{"formula": "MnFeNi2", "sg": "P4/mmm", "xc": "MEAM (force field)", "Hill-averaged shear modulus GH [GPa]": 66.41, "aggregate Young's modulus Y (VRH) [GPa]": 176.2, "ν_VRH": 0.326, "polycrystalline longitudinal sound velocity [km s⁻¹]": 5.615, "polycrystalline transverse sound velocity [km s⁻¹]": 2.851, "θD from the mean sound velocity [K]": 420.3}
{"formula": "WS2", "case": "sheet", "xc": "SCAN", "calculated minimum direct energy gap [eV]": 1.949}
{"formula": "MnFeCoNi", "sg": "Pmm2", "case": "+0.8% biaxial strain in the (001) plane", "xc": "r2SCAN+rVV10", "DOS within ~0.2 eV of EF [states/eV per atom]": 0.746, "average electron speed at the Fermi level [10⁵ m/s]": 3.319, "DOS spin polarization near EF [%]": -52.42, "highest spin magnetic moment among all atomic sites [Bohr magnetons]": 3.271}
{"formula": "cubic Cs₂SnBr₆ (cesium tin(IV) bromide)", "sg": "Fm3̄m", "case": "constrained to the Cs₂SnI₆ lattice", "xc": "LDA", "Hill-averaged shear modulus GH [GPa]": 2.47, "aggregate Young's modulus Y (VRH) [GPa]": 5.41, "elastic tensor component C11 [GPa]": 6.11, "elastic tensor component C12 [GPa]": 0.28, "elastic tensor component C44 [GPa]": 2.21}
{"formula": "orthorhombic MnHfO₂Br₂", "sg": "Pmm2", "case": "+2.4% [010] uniaxial strain", "xc": "vdW-DF-C09", "calculated energy band gap [eV]": 1.58}
{"formula": "HfTaSi2", "sg": "Cmmm", "xc": "PBE", "average electron speed at the Fermi level [10⁵ m/s]": 5.282}
{"formula": "2H-copper indium oxide", "case": "-1.6% biaxial strain parallel to (112̄0)", "xc": "PBE", "V/N [Å3/atom]": 14.1, "experiment": "unstrained CuInO2 (R-3m): volume 13.60 Å³/atom (diffraction)"}
{"formula": "MgZn3P2S", "sg": "P4/mmm", "xc": "LAK", "DOS within ~0.2 eV of EF [states/eV per atom]": 0.293}
{"formula": "IrAl4", "sg": "C2/m", "case": "at 10 GPa", "xc": "PBE", "V/N [Å3/atom]": 14.2}
{"formula": "tetragonal YTaO₄ (yttrium tantalate)", "sg": "P4̄m2", "xc": "PBE", "remark": "doubtful: it includes the strain energy of another functional's geometry", "formation energy per atom [eV atom⁻¹]": -3.03, "experiment": "YTaO4 (M' monoclinic, P2/c): formation enthalpy -3.571 eV/atom (powder, 298 K, oxide melt solution calorimetry with literature oxide enthalpies)"}
{"formula": "hexagonal SiO₂ (silicon dioxide)", "sg": "P6₂22", "case": "+1.5% equibiaxial strain in (101̄0), other strain components zero", "xc": "PBE", "calculated minimum direct energy gap [eV]": 5.515, "experiment": "unstrained SiO2 (P42/mnm): optical gap 8.75 eV (single crystal, 290 K, optical absorption threshold)"}
{"formula": "cubic La₅Fe₃Al₂", "sg": "I2₁3", "xc": "PBE", "highest spin magnetic moment among all atomic sites [Bohr magnetons]": 0.000}
{"formula": "orthorhombic Ti₃VO₈", "sg": "Cmmm", "case": "+2.4% biaxial strain parallel to (001)", "xc": "PBEsol", "V/N [Å3/atom]": 10.5}
{"formula": "cubic CeN₂", "sg": "Fm3̄m", "case": "pressurized to 6 GPa", "xc": "PBEsol", "V/N [Å3/atom]": 13.1}
{"formula": "ferberite (FeWO4)", "sg": "P2/c", "case": "spins ferromagnetic", "xc": "PBE", "DOS within ~0.4 eV of EF [states/eV per atom]": 0.454, "DOS spin polarization near EF [%]": -99.86, "highest spin magnetic moment among all atomic sites [Bohr magnetons]": 3.572, "experiment": "FeWO4 (P2/c): ordered moment 4.75 μB (for Fe, at 30 K, by neutron diffraction, on a powder)"}
{"formula": "ZnCdSc4Se8", "sg": "C2", "xc": "PBEsol", "calculated minimum direct energy gap [eV]": 1.927}
{"formula": "zinc-blende ZnO", "case": "+2% biaxial strain parallel to (111)", "xc": "Tersoff (force field)", "E_strained − E_unstrained [meV per atom]": 6.501, "average in-plane stress (tensile positive) [GPa]": 4.420}
{"formula": "monoclinic Co₃NiSiGe", "sg": "Pm", "xc": "revPBE", "net magnetization [μ_B/atom]": 0.31}
{"formula": "tetragonal Hf₂NbMo₂C₅", "sg": "I4/mmm", "xc": "r2SCAN", "DOS within ~0.2 eV of EF [states/eV per atom]": 0.375}
{"formula": "cubic YPb₃", "sg": "Pm3̄m", "case": "constrained to the CaPb₃ lattice", "xc": "PET-OMat-S (machine-learned potential)", "remark": "without LO-TO splitting", "highest-frequency Γ mode without LO–TO splitting [1/cm]": 101}
{"formula": "monoclinic GaAlO₃", "sg": "Cm", "case": "pressurized to 5 GPa", "xc": "PBE0@PBE", "calculated energy band gap [eV]": 5.64, "experiment": "GaAlO3 (alloy, R-3c): band gap 6.45 eV (film, XPS energy-loss onset)"}
{"formula": "tetragonal Zn₅Se₄Te", "sg": "I4̄m2", "xc": "LDA", "mh* (harmonic average over directions) [m_0]": 0.209}
{"formula": "cooperite (platinum monosulfide)", "case": "+2% equibiaxial strain in (001), other strain components zero", "xc": "optB88-vdW", "remark": "without LO-TO splitting", "highest-frequency Γ mode without LO–TO splitting [1/cm]": 435}
{"formula": "monoclinic GeBiSbTe₄", "sg": "C2/m", "case": "+2% biaxial strain parallel to (001)", "xc": "PET-OMat-S (machine-learned potential)", "E_strained − E_unstrained [meV per atom]": 3.525, "average in-plane stress (tensile positive) [GPa]": 0.943}